crystal	symmetry	theory	volume [Å³ per atom]	experiment
ScVCu4Al2	I41/amd	r²SCAN	13.8	-
LaZnPO	R-3m	r²SCAN	18.5	-
C13H15FN2O2	C2/c	r²SCAN+rVV10	8.7	-
Cs3NdCr3O12	C2/c	r²SCAN	19.1	volume 18.92 Å³/atom (diffraction)
Sc3GaO	Cmcm	r²SCAN	16.6	-
Ca2La3Mg3	Immm	r²SCAN	34.2	-
Hf6ON	R-3	r²SCAN	17.2	-
Zr2RhGe2	P4/mbm	r²SCAN	17.5	-
GaSnBr3	R3c	r²SCAN+rVV10	33.1	-
CaCuScTeS2	Cmcm	r²SCAN	22.6	-
PtTe4Cl	C2/m	r²SCAN+rVV10	28.8	-
Ac2NiMnO6	C2/m	r²SCAN+U	12.2	-
Ag8InAl2	P-1	r²SCAN	17.8	-
Cu3Pd4O12	Im-3	r²SCAN	10.6	-
TaW4Mo4	I4/mmm	r²SCAN	16.0	-
YbAlO3 perovskite	-	r²SCAN	10.0	-
La6Pd2O	P21/c	r²SCAN	28.7	-
La3CI5	P-1	r²SCAN+rVV10	37.6	-
HfOsSi	Ima2	r²SCAN	15.6	-
MgZr2Au3	P4/mmm	r²SCAN	19.0	-
CuZn5Ga	C2/c	r²SCAN	15.1	-
Ca2RuZn2	Immm	r²SCAN	21.6	-
Cs4NpF10	I4/m	r²SCAN	23.5	-
K4Mn3F12	I41/amd	r²SCAN+U	15.0	volume 14.97 Å³/atom (diffraction)
ordered Zr0.25Ti0.75	Pmm2	r²SCAN	18.9	-
Sc4P3	I-43d	r²SCAN	17.8	-
RhIrSb6	C2/m	r²SCAN+rVV10	25.0	-
CaTa2Rh3	P4/mmm	r²SCAN	17.7	-
Ca2NiPt4Si3	P-4m2	r²SCAN	17.2	-
Ir2Al5	Cccm	r²SCAN	14.9	-
Sc7Cl12	R3	r²SCAN	23.0	-
Ba5H4S2	R-3m	r²SCAN+rVV10	28.1	-